First-principles data

r2SCAN run on V2Mo6Cr (No. 164) finished: bare plasma frequency ωpl = 6.44 eV, √⟨v_F²⟩ = 6.58 ×10⁵ m/s, ρλ = 8.35 ×10⁻¹⁶ Ω m², smallest intraband plasma frequency = 6.21 eV, largest principal plasma frequency = 6.55 eV, resistivity–mean free path product along the best axis = 8.11 ×10⁻¹⁶ Ω m²
r²SCAN+U run on Ca2CoTiO6 (No. 14) finished: average cobalt spin moment with its induced spin polarisation included = 1 μB
r2SCAN run on Cu3TaS4 (Pmn21) finished: calculated minimum direct band gap = 1.21 eV, calculated SOC-corrected band gap = 1.06 eV; vs observed: Cu3TaS4 (P-43m): band gap 2.75 eV (powder, optical measurement)
r2SCAN run on TiZn6Al (No. 65) finished: Ti 3d partial density of states at the Fermi level per eV per Ti atom = 1.14, Zn 3d partial density of states at the Fermi level per eV per Zn atom = 0.008, Al 3p partial density of states at the Fermi level per eV per Al atom = 0.12
r2SCAN run on V3Cr2Fe (No. 123) finished: heat of formation = -0.06 eV/atom
r²SCAN+rVV10 run on AuSb2Te (R-3m) finished: R at λ = 450 nm = 85 %, R at λ = 550 nm = 86 %, R at λ = 633 nm = 88 %, R at λ = 650 nm = 89 %
r²SCAN+rVV10 run on Cu2ZrBr6 (No. 148) finished: effective mass of electrons = 1.90 mₑ
r²SCAN+U run on K2Co(SeO3)2 (No. 12) finished: electron effective mass along b = 46 mₑ
r2SCAN run on K4TcO4 (No. 12) finished: net magnetic moment μ = 0.00 μB per atom
r2SCAN run on Mg2Ni3Si2 (No. 51) finished: R at λ = 450 nm = 47 %, R at λ = 550 nm = 56 %, R at λ = 633 nm = 60 %, R at λ = 650 nm = 61 %
r²SCAN+U+rVV10 run on KCaVBr6 (No. 15) finished: net magnetic moment μ = 0.22 μB per atom
r2SCAN run on ordered LaGa0.5Al0.5O3 (No. 12) finished: effective mass of electrons = 0.75 mₑ
r²SCAN+U+rVV10 run on NbVCl6 (No. 162) finished: average atomic basin volume of niobium from Bader analysis = 11.7 Å³, average atomic basin volume of vanadium from Bader analysis = 10.6 Å³, average atomic basin volume of chlorine from Bader analysis = 28.8 Å³
r2SCAN run on Ca2Ni3IrP4 (No. 115) finished: EFG Vzz (Ca) = 0.29 ×10²¹ V/m², asymmetry parameter of the electric field gradient at Ca = 0.76, absolute value of eQV_zz/h at the calcium nucleus = 0.288 MHz, Ca NQR frequency ν_NQR (highest line) = 0.058 MHz
r2SCAN run on Sr2LaAg3 (No. 65) finished: interband part of Im ε(ω) at a photon energy of 0.5 eV = 59, interband part of Im ε(ω) at a photon energy of 0.75 eV = 36, interband part of Im ε(ω) at a photon energy of 1 eV = 17, interband part of Im ε(ω) at a photon energy of 1.25 eV = 9.7, interband part of Im ε(ω) at a photon energy of 1.5 eV = 7.7, interband part of Im ε(ω) at a photon energy of 2 eV = 8.2
r2SCAN run on Fe5IrSi2 (No. 115) finished: Ir magnetic moment = 0.18 μB, Si magnetic moment = -0.07 μB